r2SCAN+D3(BJ) run on MoReSe4 in P-6m2 finished: volume per atom = 20.5 Å^3/atom
PBE run on B1 indium(III) nitride finished: volume per atom = 12.9 Å^3/atom [measured: InN (P63mc): volume = 15.39 Å³/atom (diffraction)]
rSCAN run on trigonal Ba3 Hf1 O9 Zr2 in P-3m1, #164 finished: volume per atom = 14.7 Å^3/atom
SevenNet-0+D3(BJ) (machine-learned potential) run on tetragonal F4 Pb1 Sr1 in P4/nmm, #129 finished: volume per atom = 16.4 Å^3/atom
PBEsol run on orthorhombic Au1 Pd1 Sn8 in C222, #21 finished: volume per atom = 24.2 Å^3/atom
PBEsol run on calcite-type zinc carbonate, +0.75% biaxial strain in the (0001) plane finished: volume per atom = 9.4 Å^3/atom [measured: unstrained ZnCO3 (R-3c): volume = 9.39 Å³/atom (diffraction)]
PBE run on trigonal Ga3 N2 P1 in P3m1, #156 finished: volume per atom = 14.8 Å^3/atom
LDA run on Zn4S3Se in Pm, +0.75% uniaxial strain along [001] finished: volume per atom = 19.4 Å^3/atom
PBE run on W4Mo in Fmmm, -0.5% biaxial strain in the (100) plane finished: volume per atom = 16.0 Å^3/atom
LDA run on Rb2SnCl6 in Fm-3m finished: volume per atom = 25.7 Å^3/atom [measured: volume = 28.94 Å³/atom (diffraction)]
PBE+U run on Cs4CrO4 in C2/c finished: volume per atom = 25.6 Å^3/atom
PBE run on sphalerite (zinc(II) sulfide) finished: volume per atom = 20.1 Å^3/atom [measured: volume = 19.78 Å³/atom (diffraction)]
r2SCAN run on trigonal titanium orthosilicate in P-3m1, #164 finished: volume per atom = 20.2 Å^3/atom
PBE run on As in Pm-3m finished: volume per atom = 20.5 Å^3/atom [measured: As (R-3m): volume = 21.53 Å³/atom (diffraction)]
r2SCAN run on tetragonal Au2 Se4 Sn1 Zn1 in I-42m, #121 finished: volume per atom = 26.0 Å^3/atom
rigid-ion Morse (force field) run on monoclinic Mg2 O3 Zn1 in C2/m, #12, -1% biaxial strain in the (010) plane finished: volume per atom = 9.2 Å^3/atom
PBEsol run on cubic magnesium telluride in F-43m, #216 (remark: doubtful) finished: volume per atom = 33.4 Å^3/atom [measured: MgTe (P63mc): volume = 33.00 Å³/atom (diffraction)]
CHGNet 0.3.0 (machine-learned potential) run on cubic Mn1 Pd1 Rh1 Sn1 in F-43m, #216, at 15 GPa finished: volume per atom = 14.9 Å^3/atom
PBE run on hexagonal Fe4 Hf1 Ta1 in P63mc, #186, +1.5% biaxial strain in the (0001) plane finished: volume per atom = 13.8 Å^3/atom
LDA run on CuInAg in I4mm finished: volume per atom = 16.1 Å^3/atom
PBEsol run on tetragonal Mg1 Nb2 O6 Sr1 in P4/mmm, #123 finished: volume per atom = 12.9 Å^3/atom
PBE run on orthorhombic Ba2 O9 Sr1 Ti3 in Amm2, #38 finished: volume per atom = 13.0 Å^3/atom
GFN1-xTB (tight binding) run on WMoS2Se2 in P-6m2, +1% uniaxial strain along [1-100] (remark: doubtful: it relaxed to a cell whose proportions differ from the given one's by over 8%) finished: volume per atom = 18.3 Å^3/atom
PBE+D3(BJ) run on cubic sulphur in Pm-3m, #221 finished: volume per atom = 16.5 Å^3/atom [measured: S (Fddd): volume = 25.32 Å³/atom (diffraction)]
PET-OMAD-S (machine-learned potential) run on orthorhombic Ba3 O9 Ti2 Zr1 in Cmmm, #65, -0.8% uniaxial strain along [100] finished: volume per atom = 13.2 Å^3/atom
PBE run on rhombohedral ordered Ge0.75Si0.25 in R3m, #160, +1.2% biaxial strain in the (11-20) plane finished: volume per atom = 23.4 Å^3/atom
PBEsol run on Ta2Nb2V2C5N in Pm, -2% biaxial strain in the (001) plane finished: volume per atom = 10.7 Å^3/atom
PET-OMAD-S (machine-learned potential) run on trigonal ordered Ge0.2Si0.8C in P3m1, #156 finished: volume per atom = 10.7 Å^3/atom
MACE-MPA-0+D3(BJ) (machine-learned potential) run on SrSc2HfO6 in Imm2, -0.75% biaxial strain in the (001) plane finished: volume per atom = 12.6 Å^3/atom
PBEsol run on orthorhombic Au4 Co1 In2 Sn1 in Pmm2, #25 finished: volume per atom = 19.0 Å^3/atom
PET-OMAD-S (machine-learned potential) run on chalcopyrite silver aluminium telluride, -1.5% uniaxial strain along [100] finished: volume per atom = 29.9 Å^3/atom [measured: unstrained AgAlTe2 (I-42d): volume = 29.31 Å³/atom (diffraction)]
PET-OMat-S+D3(BJ) (machine-learned potential) run on trigonal ordered InSe0.625S0.375 in P3m1, #156 finished: volume per atom = 28.1 Å^3/atom